## α-CO (P213), at 1 GPa
HSE06+BSE results
binding energy E_b of the lowest-energy direct exciton: 3.911 eV
E_X (lowest bright state): 3.881 eV
589 nm refractive index with excitonic contributions included: 1.547
measured: CO (P213): refractive index 1.3 (film, at 632.8 nm, 20 K, laser interferometry)

## ordered Mg₁.₅Zn₀.₅SiO₄ (Cm), +3% uniaxial deformation along [001]
HSE06+BSE results
binding energy E_b of the lowest-energy direct exciton: 0.653 eV
589 nm refractive index with excitonic contributions included: 1.857

## ScAlWO6 (P-31c)
HSE06+BSE results
binding energy E_b of the lowest-energy direct exciton: 0.819 eV
E_X (lowest bright state): 3.618 eV
589 nm refractive index with excitonic contributions included: 2.289

## ilmenite LiNbO₃, +1.5% [11̄00]/[112̄0] shear strain
HSE06+BSE results
binding energy E_b of the lowest-energy direct exciton: 0.971 eV
E_X (lowest bright state): 4.613 eV
589 nm refractive index with excitonic contributions included: 2.197
measured: unstrained LiNbO3 (R3c): refractive index 2.3 (at 515 nm)

## LaO₆Sr₂Ta (C2/m)
HSE06+BSE results
remark: doubtful
binding energy E_b of the lowest-energy direct exciton: 0.729 eV
E_X (lowest bright state): 4.851 eV
589 nm refractive index with excitonic contributions included: 2.135

## hexagonal BN, 4 GPa
HSE06+BSE results
binding energy E_b of the lowest-energy direct exciton: 0.612 eV
E_X (lowest bright state): 5.314 eV
589 nm refractive index with excitonic contributions included: 2.231
measured: BN (3-coordinated, P63/mmc) at ambient pressure: refractive index 1.952 (at 589 nm, mean over crystal directions); BN (hBN, P63/mmc) at ambient pressure: exciton binding energy 149 meV (single crystal, optical absorption and cathodoluminescence)

## O₃ScY (R3̄)
G0W0+BSE results
binding energy E_b of the lowest-energy direct exciton: 0.963 eV
E_X (lowest bright state): 5.698 eV
589 nm refractive index with excitonic contributions included: 2.016

## K₂O₄SiSr (I4̄2m)
G0W0+BSE results
binding energy E_b of the lowest-energy direct exciton: 0.846 eV
589 nm refractive index with excitonic contributions included: 1.725

## KNbO3 (Amm2), +2.4% biaxial strain in the (001) plane
HSE06+BSE results
binding energy E_b of the lowest-energy direct exciton: 0.538 eV
E_X (lowest bright state): 3.753 eV
589 nm refractive index with excitonic contributions included: 2.372
measured: unstrained KNbO3 (Amm2): refractive index 2.33 (at 633 nm)

## N (Immm), 3 GPa
HSE06+BSE results
binding energy E_b of the lowest-energy direct exciton: 4.835 eV
E_X (lowest bright state): 7.338 eV
589 nm refractive index with excitonic contributions included: 1.544
measured: N2 (solid) at ambient pressure: refractive index 1.22 (at 488 nm, 60 K)

## AgCl₆CsFrSc (F4̄3m)
HSE06+BSE results
binding energy E_b of the lowest-energy direct exciton: 1.111 eV
E_X (lowest bright state): 3.918 eV
589 nm refractive index with excitonic contributions included: 1.913

## C₂CuK (P4₂/mmc)
HSE06+BSE results
binding energy E_b of the lowest-energy direct exciton: 0.955 eV
E_X (lowest bright state): 2.466 eV

## ClH₂HgN (Pmma), +0.5% uniaxial deformation along [010]
G0W0+BSE results
binding energy E_b of the lowest-energy direct exciton: 0.572 eV
589 nm refractive index with excitonic contributions included: 1.926

## Al₂BaS₄ (Ama2)
HSE06+BSE results
binding energy E_b of the lowest-energy direct exciton: 0.676 eV
589 nm refractive index with excitonic contributions included: 2.279

## Al₂B₃N₅ (I4̄m2), 4 GPa
HSE06+BSE results
binding energy E_b of the lowest-energy direct exciton: 0.329 eV
589 nm refractive index with excitonic contributions included: 2.103

## SrHfF6 (Fm-3m), on the lattice of CaHfF6
HSE06+BSE results
binding energy E_b of the lowest-energy direct exciton: 3.202 eV
E_X (lowest bright state): 6.957 eV
589 nm refractive index with excitonic contributions included: 1.464

## AlCOSc (P6₃mc), -0.8% uniaxial deformation along [11̄00]
HSE06+BSE results
binding energy E_b of the lowest-energy direct exciton: 0.341 eV
589 nm refractive index with excitonic contributions included: 3.021

## F₆GaNb (Fm3̄m)
HSE06+BSE results
binding energy E_b of the lowest-energy direct exciton: 1.960 eV
589 nm refractive index with excitonic contributions included: 1.715

## O₂Si (P6₃22), +0.8% uniaxial deformation along [0001]
HSE06+BSE results
binding energy E_b of the lowest-energy direct exciton: 1.339 eV
589 nm refractive index with excitonic contributions included: 1.507
measured: unstrained O2Si (amorphous): refractive index 1.458 (fibre core); unstrained O2Si (α-quartz, P3121): exciton binding energy 0.6 eV (single crystal, approximate, absorption edge minus first exciton peak)

## wurtzite BeO (P6₃mc), +6.75% [11̄00]/[112̄0] shear strain
HSE06+BSE results
binding energy E_b of the lowest-energy direct exciton: 0.643 eV
E_X (lowest bright state): 8.728 eV
589 nm refractive index with excitonic contributions included: 1.794
measured: unstrained BeO (hexagonal, P63mc): refractive index 1.72 (at 589 nm); unstrained BeO (wurtzite, P63mc): exciton binding energy 175 meV, or 0.175 eV

## Rb2CdF2I2 (I4/mmm), -1% biaxial strain in the (001) plane
HSE06+BSE results
binding energy E_b of the lowest-energy direct exciton: 0.669 eV
E_X (lowest bright state): 2.999 eV
589 nm refractive index with excitonic contributions included: 1.989

## rutile HfO₂, biaxial ε_∥ = -1%, (001) plane
HSE06+BSE results
binding energy E_b of the lowest-energy direct exciton: 0.421 eV
589 nm refractive index with excitonic contributions included: 2.157
measured: unstrained HfO2 (phase not stated): refractive index 1.95 (infrared)

## GaBF4 (I-42m)
HSE06+BSE results
binding energy E_b of the lowest-energy direct exciton: 1.405 eV
E_X (lowest bright state): 4.931 eV
589 nm refractive index with excitonic contributions included: 1.675

## Br₂Sr₂Te (R3̄m)
HSE06+BSE results
binding energy E_b of the lowest-energy direct exciton: 0.441 eV
E_X (lowest bright state): 3.499 eV
589 nm refractive index with excitonic contributions included: 2.211

## SrMgNH (R3m)
HSE06+BSE results
binding energy E_b of the lowest-energy direct exciton: 0.336 eV
589 nm refractive index with excitonic contributions included: 2.740

## Br₆CsLaNa₂ (R3)
HSE06+BSE results
remark: doubtful
binding energy E_b of the lowest-energy direct exciton: 1.706 eV
E_X (lowest bright state): 3.923 eV
589 nm refractive index with excitonic contributions included: 1.883

## LaSeO3F (P-1)
HSE06+BSE results
remark: doubtful
binding energy E_b of the lowest-energy direct exciton: 1.597 eV
E_X (lowest bright state): 4.169 eV
589 nm refractive index with excitonic contributions included: 1.803

## BaBiAsB2O7 (R3)
HSE06+BSE results
binding energy E_b of the lowest-energy direct exciton: 0.787 eV
E_X (lowest bright state): 3.969 eV
589 nm refractive index with excitonic contributions included: 2.050

## Br₂CaHg (R3̄m)
HSE06+BSE results
binding energy E_b of the lowest-energy direct exciton: 0.807 eV
E_X (lowest bright state): 3.314 eV
589 nm refractive index with excitonic contributions included: 2.268

## O₄SiTi (I4₁/a)
HSE06+BSE results
binding energy E_b of the lowest-energy direct exciton: 0.629 eV
E_X (lowest bright state): 3.588 eV
589 nm refractive index with excitonic contributions included: 2.397

## LaNbO₄ (I4₁/amd)
HSE06+BSE results
remark: doubtful
binding energy E_b of the lowest-energy direct exciton: 0.859 eV
E_X (lowest bright state): 5.011 eV
589 nm refractive index with excitonic contributions included: 2.050
measured: LaNbO4 (C2/c): refractive index 2.105 (at 589 nm, middle principal value)

## AsBr₆MgRb (P312)
G0W0+BSE results
binding energy E_b of the lowest-energy direct exciton: 0.959 eV
E_X (lowest bright state): 3.998 eV
589 nm refractive index with excitonic contributions included: 2.053